compound  symmetry  case  method  remark  result  experiment
trigonal ordered Si0.5Ge0.5  #156  -  DFT (PBE)  -  shear modulus (Hill average) 54.80 GPa; Young's modulus (Hill average) 132.2 GPa; elastic constant C11 155.2 GPa; elastic constant C12 41.33 GPa; elastic constant C13 27.63 GPa  -
α-GeTe  R3m  at 2 GPa  DFT (PBEsol)  -  volume 26.0 Å³ per atom  GeTe (Fm-3m) at ambient pressure: volume 27.16 Å³/atom (diffraction)
orthorhombic PtCoFe2  #25  -0.8% (001) biaxial strain  EAM (force field)  doubtful: it relaxed to a cell whose proportions differ from the given one's by over 8%  energy relative to the unstrained cell 0.884 meV/atom; mean in-plane stress, positive in tension -1.500 GPa  -
monoclinic NbLiO3  #12  pressure: 12 GPa  DFT (PBEsol)  -  density 4.771 g/cm³; mean distance to the nearest neighbour 1.953 Å; shortest distance from Nb to another atom 1.936 Å  NbLiO3 (trigonal 3m, R3c) at ambient pressure: density 4.64 g/cm³ (single crystal)